Calculated properties

Task: estimate the PET-OMAD-S (machine-learned potential) result for orthorhombic calcium gallium germanide Ca2GaGe in Amm2.
Answer: lowest ω_opt(Γ) (< 0 if imaginary) 109.4 cm-1

Task: estimate the PET-OMat-S (machine-learned potential) result for monoclinic platinum palladium silicide PtPdSi2 in P21/m (-3% (010) biaxial strain).
Answer: lowest ω_opt(Γ) (< 0 if imaginary) 35.87 cm-1

Task: estimate the PBEsol result for orthorhombic PbTiO2Se in Pmm2.
Answer: average volume per atom 18 Å³/atom

Task: estimate the PBEsol result for Ba2ZrTiS6 in P-3m1 (-3.6% biaxial strain in the (11-20) plane, other dimensions held).
Answer: average nearest-neighbor distance 2.593 Å, minimum first-shell distance around S 2.406 Å and longest S bond length in the first coordination shell 2.504 Å

Task: estimate the LDA result for CoRuGeSi in P21.
Answer: largest on-site spin moment 0.477 μB

Q: What does SevenNet-0 (machine-learned potential) give for orthorhombic Mg2AsO5 in Pnnm (-3% strain applied along the [010] axis)?
A: The strain energy per atom is 2.799 meV/atom and the uniaxial stress (+ tensile, − compressive) is -2.104 GPa.

Task: estimate the r2SCAN+D3(BJ) result for trigonal SnSSe in P3m1 (+1.2% (0001) biaxial strain).
Answer: strain energy per atom 3.050 meV/atom and mean in-plane stress (negative in compression) 1.667 GPa

Q: What does MACE-MPA-0 (machine-learned potential) give for hexagonal ordered InGa0.5Al0.5O3 in P-6m2 (remark: without LO-TO splitting)?
A: The ω_max(Γ) is 685 cm-1.

Q: What does SevenNet-l3i5 (machine-learned potential) give for monoclinic ScGaSi2O7 in C2?
A: The VRH shear modulus G is 67.94 GPa, the Young's modulus E in the Hill approximation is 178.1 GPa, the Poisson's ratio (Voigt–Reuss–Hill average) is 0.311, the longitudinal sound velocity v_l (polycrystalline) is 8.049 km/s, the transverse wave speed c_T in a polycrystalline solid is 4.216 km/s and the θ_D from the mean sound velocity is 628.1 K.

Q: What does LDA+SOC give for rhombohedral bismuth telluride Bi2Te3 in R-3m?
A: The calculated energy band gap is 0.2 eV.
Measurements on it find a band gap of 0.15 eV (tellurobismuthite).

Q: What does LDA give for monoclinic ordered Sn0.125Si0.875 in P21/m (-1.6% strain applied along the [001] axis)?
A: The average volume per atom is 21 Å³/atom.

Q: What does PBE give for α-Ge?
A: The VRH shear modulus G is 44.07 GPa, the Young's modulus E in the Hill approximation is 106.0 GPa, the C11 is 104.0 GPa, the C12 is 37.33 GPa, the C44 is 53.13 GPa and the Poisson's ratio (Voigt–Reuss–Hill average) is 0.203.
Experimentally, it has a shear modulus of 55.3 GPa, a Young's modulus of 129 GPa, a C11 of 129 GPa (single crystal, 300 K), a C12 of 48.26 GPa, a C44 of 67.1 GPa (at room temperature, by ultrasonic waves, on a single crystal) and a Poisson's ratio of 0.27 (diamond, 300 K).

Q: What does PBE+U give for monoclinic Co2NiP2O8 in P21/c?
A: The magnetic moment is 0.0 μB/atom.

Task: estimate the LDA result for trigonal ordered NaGaS0.5Se1.5 in P3m1 (with the lattice vectors of In2Ga2SSe3).
Answer: calculated energy band gap 0.0 eV

Task: estimate the LDA result for hexagonal MnNBr in P-6m2 (remark: not the ground state).
Answer: magnetic moment 1.2 μB/atom

Q: What does r2SCAN give for orthorhombic SnF2?
A: The calculated energy band gap is 3.5 eV.